| Formula | Space group | Case | expt. | Method | Remark | Volume [Å³ per atom] |
|---|---|---|---|---|---|---|
| SrHfP6 | Cm, no. 8 | - | - | PET-MAD-S 1.6 (machine-learned potential) | - | 19 |
| AgInSn2 | P-6m2, no. 187 | uniaxially strained by -3% along [11-20] | - | LDA | - | 25 |
| La6ZnPbC2 | P4/mmm, no. 123 | - | - | SevenNet-l3i5 (machine-learned potential) | - | 29 |
| spinel MgCo2O4 | - | Fd-3m symmetry before optimization | - | MACE-MPA-0 (machine-learned potential) | - | 10 |
| B4N3P | Cm, no. 8 | +1.5% isotropic strain within the (001) plane | - | PET-OMat-S (machine-learned potential) | - | 8 |
| cubic PbVO3 | - | - | PbVO3 (P4mm): volume 13.45 Å³/atom (90 K, diffraction) | GGA-PBEsol | - | 11 |
| K2Fe4Zn2O7 | P4_2/mnm, no. 136 | - | - | PBE+U | - | 14 |
| PbCaHf2O6 | Pmm2, no. 25 | - | - | GGA-PBEsol | - | 14 |
| MnBr2 | C2/m | - | - | vdW-DF-C09 | - | 25 |
| Ta2O5 | Cmmm | +2% uniaxial strain along [010] | unstrained Ta2O5 (Pmmm): volume 12.73 Å³/atom (diffraction) | LDA | - | 14 |
| ordered GaTe0.25Se0.5S0.25 | P3m1, no. 156 | ordered P3m1 structure with 0% unlike-atom pairs | - | PBE+D3(BJ) | - | 25 |
| LiSbO2 | P4mm, no. 99 | - | - | vdW-DF-cx | doubtful: it relaxed to a cell whose proportions differ from the given one's by over 8% | 14 |
| TiSi2O6 | C222, no. 21 | at p = 4 GPa | - | rigid-ion Morse (force field) | - | 15 |
| Al3BP2As2 | Pmm2, no. 25 | - | - | MACE-MPA-0 (machine-learned potential) | - | 20 |
| HfWN2 | P-6, no. 174 | - | - | SevenNet-l3i5 (machine-learned potential) | - | 12 |
| LiBGeO4 | I-4, no. 82 | -2.4% isotropic strain within the (001) plane | unstrained LiBGeO4 (I-4): volume 9.99 Å³/atom (diffraction) | r²SCAN+D3(BJ) | - | 10 |
| ordered Ge0.1Si0.9 | Cm, no. 8 | at p = 1.5 GPa | - | GGA-PBEsol | - | 20 |
| CdZnGeO4 | Imma, no. 74 | - | - | GGA-PBEsol | - | 12 |
| ZnGeO2 | Cmc21 | - | - | rev-vdW-DF2 | - | 12 |
| rhombohedral BiFeO3 | - | at p = 3 GPa | BiFeO3 (R3c) at ambient pressure: volume 12.47 Å³/atom (295 K, diffraction) | GGA-PBE | - | 12 |
| ordered Mg0.5Hg0.5O | P3m1, no. 156 | - | - | MACE-MPA-0 (machine-learned potential) | - | 15 |
| ordered Hf1.5Zr1.5CN | Pm, no. 6 | +0.8% isotropic strain within the (010) plane | - | LDA | - | 14 |
| HfSi2O6 | C2 | - | - | PW91 | - | 16 |
| CsBiF4 | R-3m, no. 166 | - | - | LAK | - | 20 |
| LaRu2FeO6 | R3, no. 146 | - | - | GGA-PBEsol | - | 11 |
| pyrite-type SnO2 | Pa-3, no. 205 | -1% isotropic strain within the (111) plane | unstrained SnO2 (P42/mnm): volume 11.91 Å³/atom (diffraction) | GGA-PBE | - | 11 |
| HfNbAlC | P6_3mc, no. 186 | - | - | GGA-PBEsol | - | 15 |
| Zn3In2S6 | P3m1, no. 156 | - | volume 22.29 Å³/atom (diffraction) | PBE+D3 | - | 21 |
| ScCo2 | Fd-3m | - | volume 13.63 Å³/atom (diffraction) | GGA-PBE | - | 14 |
| α-CsPbI3 | Pm-3m, no. 221 | - | CsPbI3 (Pnma): volume 44.39 Å³/atom (293 K, diffraction) | r²SCAN | - | 51 |
| SnGe6C | P3m1 | +3% uniaxial strain along [0001] | - | GFN1-xTB (tight binding) | - | 22 |
| In3Ga3N4Sb2 | P3m1 | - | - | rVV10 | - | 19 |